| formula | space group | system | theory | computed bandgap energy [eV] | lab value |
|---|---|---|---|---|---|
| gallium sulfide (GaS) | R-3m, No. 166 | +2.4% [11-20] uniaxial strain | PBEsol | 1.31 | GaS (3-layer polytype, R-3m): band gap = 2.55 eV (film, room-temperature photoluminescence) |